Calculated properties

## ordered Mo₀.₅W₀.₅Se₁.₇₅S₀.₂₅ (Cm), -1% uniaxial deformation along [001]
r2SCAN+D3(BJ) results
cell length a: 26.60 Å
cell length b: 3.290 Å
cell length c: 5.627 Å
mass per unit volume: 7.897 g/cm3
mean distance to the closest neighbouring atom: 2.489 Å
smallest first-neighbour distance of tungsten: 2.516 Å

## CuMgP (P4/nmm)
r2SCAN meta-GGA results
cell length a: 3.822 Å
cell length c: 6.125 Å
mass per unit volume: 4.410 g/cm3
mean distance to the closest neighbouring atom: 2.483 Å

## gahnite (Al₂ZnO₄)
r2SCAN meta-GGA results
cell length a: 8.081 Å
mass per unit volume: 4.616 g/cm3
mean distance to the closest neighbouring atom: 1.917 Å
smallest first-neighbour distance of aluminum: 1.912 Å
largest Al–ligand distance in the first coordination shell: 1.912 Å
lab value: a = 8.085 Å (gahnite, spinel, 299 K, X-ray diffraction), density 4.607 g/cm³ (spinel, calculated from cell)

## wolframite TaInO₄ (P2/c), (001) in-plane biaxial strain of +1%
HSE06 hybrid DFT results
cell length a: 4.885 Å
cell length b: 5.856 Å
cell length c: 5.118 Å
mass per unit volume: 8.162 g/cm3
mean distance to the closest neighbouring atom: 1.963 Å
smallest first-neighbour distance of indium: 2.139 Å
lab value: TaInO4 (P2/c): a = 4.829, b = 5.779, c = 5.159 Å (powder XRD, on the paper's own axes)

## CoMo (P4/mmm), (001) in-plane biaxial strain of -1%
r2SCAN meta-GGA results
cell length a: 2.599 Å
cell length c: 3.707 Å
mass per unit volume: 10.27 g/cm3
mean distance to the closest neighbouring atom: 2.599 Å
smallest first-neighbour distance of molybdenum: 2.599 Å
largest Mo–ligand distance in the first coordination shell: 2.610 Å

## YNaO₂ (P6₃/mmc), +1% uniaxial deformation along [11-20]
r2SCAN meta-GGA results
cell length a: 3.393 Å
cell length c: 11.24 Å
mass per unit volume: 4.237 g/cm3
mean distance to the closest neighbouring atom: 2.344 Å
smallest first-neighbour distance of oxygen: 2.280 Å
largest O–ligand distance in the first coordination shell: 2.572 Å

## In2GaAlTe4 (C2)
HSE06 hybrid DFT results
cell length a: 9.582 Å
cell length b: 10.13 Å
cell length c: 7.414 Å
mass per unit volume: 5.051 g/cm3
mean distance to the closest neighbouring atom: 2.805 Å
β angle of the conventional unit cell: 130.2 deg

## Al₃Pd₄ (Immm)
r2SCAN meta-GGA results
cell length a: 2.893 Å
cell length b: 3.623 Å
cell length c: 19.50 Å
mass per unit volume: 8.230 g/cm3
mean distance to the closest neighbouring atom: 2.588 Å

## GaCuSiSe₄ (I-4)
r2SCAN meta-GGA results
cell length a: 5.628 Å
cell length c: 10.28 Å
mass per unit volume: 4.866 g/cm3
mean distance to the closest neighbouring atom: 2.331 Å
lab value: GaCuSiSe4 (tetragonal): density 4.74 g/cm³

## ordered KCuSe₀.₂₅S₀.₇₅ (Imm2), (010) in-plane biaxial strain of +1.2%
HSE06 hybrid DFT results
cell length a: 4.101 Å
cell length b: 18.98 Å
cell length c: 7.112 Å
mass per unit volume: 3.513 g/cm3
mean distance to the closest neighbouring atom: 2.672 Å
smallest first-neighbour distance of copper: 2.283 Å

## GaCl (Cmcm), +0.8% uniaxial strain along [001]
rVV10 results
cell length a: 3.803 Å
cell length c: 4.822 Å
mass per unit volume: 3.391 g/cm3
mean distance to the closest neighbouring atom: 2.466 Å
smallest first-neighbour distance of chlorine: 2.466 Å
largest Cl–ligand distance in the first coordination shell: 2.466 Å

## Bi₃Zn₄Ba₂P (C222), (001) in-plane biaxial strain of +3%
r2SCAN meta-GGA results
cell length a: 7.377 Å
cell length b: 10.82 Å
cell length c: 6.830 Å
mass per unit volume: 7.273 g/cm3
mean distance to the closest neighbouring atom: 2.873 Å
smallest first-neighbour distance of phosphorus: 2.629 Å

## Mo₈Ta (I4/mmm), pressurized to 3 GPa
r2SCAN meta-GGA results
cell length a: 9.463 Å
cell length c: 3.154 Å
mass per unit volume: 11.15 g/cm3
mean distance to the closest neighbouring atom: 2.708 Å
smallest first-neighbour distance of tantalum: 2.756 Å
largest Ta–ligand distance in the first coordination shell: 2.756 Å

## Al₃PtRu₂ (Cmmm), pressurized to 1.5 GPa
r2SCAN meta-GGA results
cell length a: 4.179 Å
cell length b: 12.57 Å
cell length c: 3.056 Å
mass per unit volume: 9.889 g/cm3
mean distance to the closest neighbouring atom: 2.563 Å
smallest first-neighbour distance of aluminum: 2.552 Å

## Al₂InNP₂ (Imm2)
r2SCAN meta-GGA results
cell length a: 3.769 Å
cell length b: 11.06 Å
cell length c: 5.256 Å
mass per unit volume: 3.710 g/cm3
mean distance to the closest neighbouring atom: 2.098 Å
smallest first-neighbour distance of indium: 2.261 Å

## AlLiRb₂F₆ (P-3m1), (11-20) in-plane biaxial strain of -2%
HSE06 hybrid DFT results
cell length a: 5.881 Å
cell length c: 4.855 Å
mass per unit volume: 3.589 g/cm3
mean distance to the closest neighbouring atom: 2.052 Å
smallest first-neighbour distance of rubidium: 2.951 Å
largest Rb–ligand distance in the first coordination shell: 3.678 Å

## Ga₂ZrGe (I4/mmm)
r2SCAN meta-GGA results
cell length a: 3.867 Å
cell length c: 9.273 Å
mass per unit volume: 7.264 g/cm3
mean distance to the closest neighbouring atom: 2.734 Å

## ordered Cd₀.₂Hg₀.₆Zn₀.₂S (R3m), pressurized to 1 GPa
r2SCAN meta-GGA results
cell length a: 4.069 Å
cell length c: 50.55 Å
mass per unit volume: 6.458 g/cm3
mean distance to the closest neighbouring atom: 2.471 Å
smallest first-neighbour distance of cadmium: 2.514 Å
largest Cd–ligand distance in the first coordination shell: 2.517 Å

## Rh₅Mg (R32)
r2SCAN meta-GGA results
cell length a: 4.727 Å
cell length c: 13.05 Å
mass per unit volume: 10.63 g/cm3
mean distance to the closest neighbouring atom: 2.652 Å
smallest first-neighbour distance of magnesium: 2.688 Å
largest Mg–ligand distance in the first coordination shell: 2.729 Å

## ordered BaTeSe₀.₅S₀.₅ (P1), (001) in-plane biaxial strain of -2.4%
HSE06 hybrid DFT results
cell length a: 5.065 Å
cell length b: 5.522 Å
cell length c: 8.986 Å
mass per unit volume: 4.929 g/cm3
mean distance to the closest neighbouring atom: 2.772 Å
smallest first-neighbour distance of barium: 3.241 Å

## Al₂InP₃ (P3m1), pressurized to 1 GPa
r2SCAN meta-GGA results
cell length a: 3.951 Å
cell length c: 9.704 Å
mass per unit volume: 3.312 g/cm3
mean distance to the closest neighbouring atom: 2.382 Å
smallest first-neighbour distance of phosphorus: 2.342 Å
largest P–ligand distance in the first coordination shell: 2.542 Å

## CuCdGaSe3 (Cm)
r2SCAN meta-GGA results
cell length a: 13.53 Å
cell length b: 4.056 Å
cell length c: 5.820 Å
mass per unit volume: 5.566 g/cm3
mean distance to the closest neighbouring atom: 2.439 Å
mean separation ⟨d⟩ between copper and its 4 closest neighbors: 2.413 Å

## SnTa₃ (Pm-3n)
r2SCAN meta-GGA results
cell length a: 5.295 Å
mass per unit volume: 14.80 g/cm3
mean distance to the closest neighbouring atom: 2.725 Å
smallest first-neighbour distance of tin: 2.960 Å
largest Sn–ligand distance in the first coordination shell: 2.960 Å
lab value: a = 5.276 Å (A15)

## BrI (Cmcm)
rVV10 results
cell length a: 7.042 Å
cell length b: 4.657 Å
cell length c: 8.954 Å
mass per unit volume: 4.678 g/cm3
mean distance to the closest neighbouring atom: 2.813 Å
mean separation ⟨d⟩ between iodine and its 2 closest neighbors: 2.813 Å
lab value: BrI (orthorhombic, Cmc21): density 4.416 g/cm³ (279 K)